DFT results

crystal	symmetry	system	functional	remark	result	experimental value
ZnCdMgO₃	P4̄m2	neutral zinc vacancy, 48-atom supercell	r²SCAN+D3(BJ)	-	calculated widest gap near the Fermi level 0.728 eV; calculated gap between filled and empty levels 0.206 eV	-
RbH2OF	Pnma	Cl substituting for F, 1 in 8	PBEsol+D3	-	calculated widest gap near the Fermi level 5.260 eV; calculated gap between filled and empty levels 5.260 eV	-
PtSrTeO₆	P312	neutral xenon interstitial defect, 27-atom supercell	HSE06	-	calculated widest gap near the Fermi level 3.371 eV; calculated gap between filled and empty levels 3.371 eV	-
AgC₄N₃	Ima2	-	evGW0@r²SCAN	-	calculated widest gap near the Fermi level 6.057 eV; calculated gap between filled and empty levels 6.057 eV	-
RbIO₂F₂	Pca2₁	neutral oxygen vacancy (2-fold site), 24-atom supercell	HSE06	-	calculated widest gap near the Fermi level 4.178 eV; calculated gap between filled and empty levels 4.178 eV	-
Bi₂LuO₄At	P4/mmm	magnesium dopant on a bismuth site, 1 in every 8 substituted	HSE06	-	calculated widest gap near the Fermi level 1.536 eV; calculated gap between filled and empty levels 0.000 eV	-
ZrAg₂K₂Te₄	C222	lanthanum dopant on a zirconium site, 1 in every 4 substituted	r²SCAN+rVV10	-	calculated widest gap near the Fermi level 1.600 eV; calculated gap between filled and empty levels 0.000 eV	-
RhSi₃As₂	P1	-	evGW0@r²SCAN	doubtful	calculated widest gap near the Fermi level 1.033 eV; calculated gap between filled and empty levels 1.033 eV	-
Mg₂RbCsSb₂	P4mm	bismuth dopant on a magnesium site, 1 in every 16 substituted	LDA	-	calculated widest gap near the Fermi level 0.916 eV; calculated gap between filled and empty levels 0.000 eV	-
RbMnI3	P-1	Te substituting for I (4-fold site), 1 in 18	GW (G0W0@r²SCAN)	doubtful	calculated widest gap near the Fermi level 2.465 eV	-
VCrP₂O₈F₂	P1̄	neutral interstitial chromium, 28-atom supercell	AK13	-	calculated widest gap near the Fermi level 0.468 eV; calculated gap between filled and empty levels 0.129 eV	-
ilmenite-type NbLiO₃	-	aluminum dopant on a lithium site, 1 in every 8 substituted	B3LYP	-	calculated widest gap near the Fermi level 4.028 eV; net spin moment of the cell 2 μB; largest spin moment on one atom 0.274 μB	undoped NbLiO3 (R3c): optical gap = 3.83 eV (optical absorption)